Calculated properties

We ran DFT (LDA) on cubic magnesium fluoride (#205) (remark: doubtful: it includes the strain energy of another functional's geometry) and found that its ΔE (vs. Imma phase) is -215.3 meV/atom. We ran DFT-PBEsol on monoclinic Hf3N4Ti (#11) (+1.2% (100) biaxial strain) and found that its lattice parameter a is 6.206 Å, its b-axis lattice constant is 3.177 Å, its lattice parameter c is 8.980 Å, its crystal density is 11.99 g/cc, its average nearest-neighbor distance ⟨dNN⟩ is 2.195 Å and its distance from titanium to the closest atom in its first coordination shell is 2.156 Å. We ran DFT-PBE on orthorhombic GeNi2ZnZr2 (#38) (-2% uniaxial deformation along [010]) and found that its net spin moment is 0.13 Bohr magnetons per atom. When monoclinic CrO6Te (#6) is calculated with PBE+D3(BJ) (remark: doubtful), the hole effective mass mh* harmonically averaged over directions is 6.491 m₀. When tetragonal CdHgO2 (#123) (+1.5% (001) biaxial strain) is calculated with DFT-PBE, the lattice parameter a is 3.495 Å, the lattice parameter c is 4.755 Å, the crystal density is 9.865 g/cc, the average nearest-neighbor distance ⟨dNN⟩ is 2.377 Å, the distance from cadmium to the closest atom in its first coordination shell is 2.377 Å and the maximum first-shell Cd–neighbour separation r_max is 2.471 Å. When rhombohedral Li2O6SbTa (#148) is calculated with SevenNet-0 (machine-learned potential), the lowest ω_opt(Γ) (< 0 if imaginary) is 133.7 1/cm. Experimentally, unstrained Ta2O5 (Pmmm) has a volume of 12.73 Å³/atom (diffraction). We ran PET-MAD-S 1.6 (machine-learned potential) on B-tantalum pentoxide (#15) (+0.75% (010) biaxial strain) and found that its volume per atom is 12.0 A^3/atom. When monoclinic GeHfN8Si2Sn2 (#8) ([001] axis strained by +1.6%, remaining dimensions unchanged) is calculated with DFT-PBEsol, the E_strained − E_unstrained is 3.306 meV/atom and the σ (uniaxial, tension positive) is 5.977 GPa. We ran r2SCAN+rVV10 on orthorhombic HfN4Si2 (#74) (fixed GeSi2N4 cell) and found that its hole effective mass mh* harmonically averaged over directions is 0.619 m₀. We ran DFT-PBEsol on hexagonal Ge2Ru6Si (#174) (fixed Pd6Ge2Si cell) and found that its density of electronic states g(E) within roughly 0.2 eV on either side of the Fermi level is 1.430 states/eV per atom, its degree of spin polarisation around EF is -16.17 % and its maximum spin magnetic moment on a single atom is 0.323 Bohr magnetons. We ran HSE06@PBE on trigonal lutetium fluoride (#164) (at 4 gigapascals) and found that its calculated Eg is 10.09 eV. When monoclinic C5GeSi6 (#8) (-0.5% (001) biaxial strain) is calculated with DFT-PBE, the volume per atom is 11.8 A^3/atom. Measurements on CdS (F-43m) find a volume of 24.81 Å³/atom (diffraction). We ran DFT-PBE on zinc-blende cadmium sulfide and found that its volume per atom is 26.1 A^3/atom. When trigonal S10Sn4Zr (#164) (+1.6% (0001) biaxial strain) is calculated with PET-OMat-S+D3(BJ) (machine-learned potential), the E_strained − E_unstrained is 5.116 meV/atom and the mean in-plane stress (negative in compression) is 2.169 GPa. When a 2D form of Bi2GeTe4 is calculated with rev-vdW-DF2 (remark: doubtful), the VBM depth below vacuum is 4.84 eV. In experiments on SrHfO3 (Pm-3m), the band gap is 6.1 eV (cubic perovskite). We ran GW (G0W0@LDA) on cubic strontium hafnate (#221) and found that its calculated Eg is 5.73 eV. When tetragonal AlN2Sc (#123) (+0.8% (100) biaxial strain) is calculated with DFT-PBEsol, the E_strained − E_unstrained is 2.109 meV/atom and the mean in-plane stress (negative in compression) is 4.196 GPa. When monoclinic As2SeTe2 (#12) (fixed Sb2SeTe2 cell) is calculated with PBE+D3(BJ) (remark: doubtful), the density of electronic states g(E) within roughly 0.2 eV on either side of the Fermi level is 0.133 states/eV per atom. We ran revPBE on tetragonal BaNi2P2 (#139) (fixed BaIr2P2 cell) and found that its density of electronic states g(E) within roughly 0.2 eV on either side of the Fermi level is 0.819 states/eV per atom. When a 2D form of Se4WZr is calculated with DFT-PBE, the work function is 4.99 eV. We ran DFT-PBE on hexagonal O8Ti3V (#186) (remark: doubtful: it includes the strain energy of another functional's geometry) and found that its formation enthalpy is -2.75 eV per atom. We ran DFT-PBE on TmMn3Pt8Si4 (R3m) and found that its formation enthalpy is -0.52 eV per atom. When trigonal LuO6TeTi (#149) is calculated with MACE-MPA-0 (machine-learned potential), the Hill-averaged shear modulus GH is 64.72 GPa, the Hill-averaged Young's modulus is 169.6 GPa, the elastic stiffness coefficient c11 is 250.4 GPa, the elastic stiffness coefficient c12 is 119.7 GPa, the elastic stiffness coefficient c13 is 113.6 GPa and the elastic stiffness coefficient c33 is 172.1 GPa. When trigonal Ni2Ru3 (#164) is calculated with MACE-MPA-0 (machine-learned potential) (remark: without LO-TO splitting), the top zone-centre optical mode is 238 1/cm. We ran DFT-PBE on tetragonal Ag2BaO2 (#141) and found that its calculated minimum direct band gap is 1.884 eV. When rhombohedral Hg5S2Se2Te (#160) is calculated with PBE+D3, the calculated Eg is 0.00 eV. We ran DFT-PBEsol on rhombohedral CuO3Ta (#167) and found that its crystal density is 8.898 g/cc, its average nearest-neighbor distance ⟨dNN⟩ is 1.976 Å, its lattice parameter a is 5.163 Å, its lattice parameter c is 14.19 Å and its ⟨d⟩ from the Cu site to its 6 NNs is 2.416 Å. When rhombohedral FeIn2O6Ru (#146) is calculated with DFT-PBEsol, the volume per atom is 11.3 A^3/atom. We ran DFT-PBE on rhombohedral BiO3Ru (#160) (fixed BiFeO3 cell) and found that its average nearest-neighbor distance ⟨dNN⟩ is 2.056 Å and its ⟨d⟩ from the Ru site to its 6 NNs is 2.041 Å. We ran DFT-PBE on trigonal BaCd2Sb2 (#164) and found that its volume per atom is 33.5 A^3/atom. When Zn2SSe (P3m1) is calculated with DFT-PBEsol, the lattice parameter a is 3.883 Å, the lattice parameter c is 19.07 Å, the crystal density is 4.835 g/cc and the average nearest-neighbor distance ⟨dNN⟩ is 2.362 Å. Experiment gives MoP (P-6m2) a volume of 14.35 Å³/atom (diffraction). We ran PET-OMAD-S (machine-learned potential) on MoP (I41md) and found that its volume per atom is 14.2 A^3/atom.